Simulation summary

At the PET-OMat-S (machine-learned potential) level, Ca₂Mg₄PdPt₃ (space group Amm2) shows a bulk modulus B of 69 GPa. At the DFT (PBEsol) level, TiRh4Zn2Al (space group P4/mmm) shows a bulk modulus B of 213 GPa. At the SevenNet-0 (machine-learned potential) level, Cu₂CoSiSe₄ (space group Fmm2) shows a bulk modulus B of 63 GPa. At the DFT (PBEsol) level, Sn₅CdSe₆ (space group C2/m) shows a bulk modulus B of 56 GPa. According to DFT (PBEsol), Pd₃Ir₃GeSi₂ (space group P-6) has a bulk modulus B of 232 GPa. At the DFT (PBEsol) level, Cs₂PbBr₄ (space group C2/m) shows a bulk modulus B of 16 GPa. At the PET-OMat-S (machine-learned potential) level, IrPtSn4 (space group P4/mmm) shows a bulk modulus B of 95 GPa. According to PET-OMAD-S (machine-learned potential), alpha-BeO has a bulk modulus B of 209 GPa. When BeO (P63mc) is measured, the bulk modulus is 210 GPa (bromellite). According to DFT (PBEsol), MgSiO₃ post-perovskite (space group Cmcm) has a bulk modulus B of 213 GPa. Experiment gives MgSiO3 (Cmcm) a bulk modulus of 248 GPa (post-perovskite, zero-pressure value from equation-of-state fit to high-pressure data, laser-heated diamond anvil cell). According to MACE-MPA-0+D3(BJ) (machine-learned potential), Zr3Se2SH3Cl3 (space group Cm) has a bulk modulus B of 47 GPa. At the PET-OMAD-S (machine-learned potential) level, In2AlSb3 (space group I-4m2) shows a bulk modulus B of 46 GPa. According to PET-OMat-S (machine-learned potential), Ca4Zn4Si3Ge (space group Imm2) has a bulk modulus B of 45 GPa. According to SevenNet-l3i5 (machine-learned potential), LaNaOSe (space group P4/nmm) has a bulk modulus B of 59 GPa. At the DFT-LDA level, RbTlS₅ (space group Cm) shows a bulk modulus B of 19 GPa. According to PET-OMAD-S (machine-learned potential), alpha-MgH2 (space group P42/mnm) has a bulk modulus B of 53 GPa. Experimentally, it has a bulk modulus of 43 GPa (give or take 2, at room temperature). At the HSE06 hybrid DFT level, BaAgZnGa₂ (space group I-4m2) shows a bulk modulus B of 50 GPa.